| formula | symmetry | case | experimental value | functional | average volume per atom [Å3/atom] |
|---|---|---|---|---|---|
| hexagonal ZrN | P6$_3$/mmc, no. 194 | uniaxially strained by +1.5% along [11$\bar{2}$0] | unstrained ZrN (Fm-3m): volume = 11.99 Å³/atom (diffraction) | DFT (LDA) | 12 |